DFT results

Calculations on Mg2OsH6 (R-3) with r²SCANh yield a magnetic moment of 0.00 μ_B/atom.

Calculations on NbMoSe (No. 129) with r²SCAN+D4 yield a heat of formation of -0.47 eV per atom.

Calculations on CaSc2S4 (No. 62) with DFT-r2SCAN yield a V/N of 20.8 Å³/atom. Experiment gives it a volume of 20.63 Å³/atom (diffraction).

With r²SCAN+D4, we obtain for SeO2 (No. 40) a magnetic moment of 0.00 μ_B/atom.

With r²SCAN with spin-orbit coupling, we obtain for BaSrCa2Te4 (P63/mmc) a r2SCAN spin splitting at the valence band maximum of 0.000 meV, a Rashba parameter at the VBM (r2SCAN) of 0.00 eV Å, a CB-edge spin splitting Δc from r2SCAN of 0.000 meV, a r2SCAN Rashba coefficient αR at the CBM of 0.00 eV Å and a ΔE_valley (VBM, r2SCAN) of 0.000 meV.

Calculations on CrAsTe (No. 31) with r²SCAN+rVV10 yield a heat of formation of -0.33 eV per atom.

With DFT-PBEsol, we obtain for ScAlCO (No. 166) a heat of formation of -1.75 eV per atom.

With r²SCAN+rVV10, we obtain for RaSeO3 (No. 221) a D_calc of 8.30 g cm⁻³, an energy relative to competing phases of 445 meV atom⁻¹, an atomization energy per atom of 4.21 eV per atom and a density of states at the Fermi energy of 0.03 per eV per atom.

With DFT-HSE06, we obtain for Li2AuI3 (No. 21) a calculated E_gap of 3.37 eV.

With r²SCAN+rVV10, we obtain for CdI2-type HfS2 a heat of formation of -1.81 eV per atom.

With DFT-r2SCAN, we obtain for ZnSi2O5 (Cccm) a V/N of 14.5 Å³/atom.

With DFT-r2SCAN, we obtain for Sb2(AsO4)(PO4) (Pm) a high-frequency dielectric constant ε∞ (r2SCAN) of 3.57.

With r²SCAN with spin-orbit coupling, we obtain for rhombohedral CsPbF3 a r2SCAN Rashba coefficient αR at the CBM of 1.53 eV Å, a fraction of the CBM spin texture along a single axis (r2SCAN) of 50 %, a r²SCAN-calculated overall uniaxial share of spin polarisation at the conduction band edge of 50 % and a ΔE_valley (VBM, r2SCAN) of 0.000 meV.

With r²SCAN+rVV10, we obtain for Ba2SeCl2 (No. 115) a lowest optical phonon frequency of 32 cm⁻¹ and a maximum vibrational wavenumber of 213 cm⁻¹.

With the Bethe-Salpeter equation (on r²SCAN's bands, from G0W0's gap), we obtain for Sr(OH)F (Pmn21) a calculated excitation energy of the lowest bright exciton (using the G0W0 quasiparticle gap) of 6.80 eV.

Calculations on scheelite ThGeO4 (temperature: 600) with DFT-r2SCAN yield a r2SCAN Boltzmann-transport lattice thermal conductivity κl along the best-conducting direction at 600 K of 4.59 W/(m·K), a lattice contribution to the thermal conductivity at 600 K (directional average, single isotope per element, r2SCAN + BTE) of 4.36 W/(m·K), a fractional four-phonon contribution to the inverse lifetime of heat-carrying phonons at 600 K from Boltzmann transport theory at the r2SCAN level of 5 % and a phonon mean-free-path at a normalised accumulated thermal conductivity of 0.5 at 600 K (Peierls–Boltzmann equation, r²SCAN) of 27.0 nm.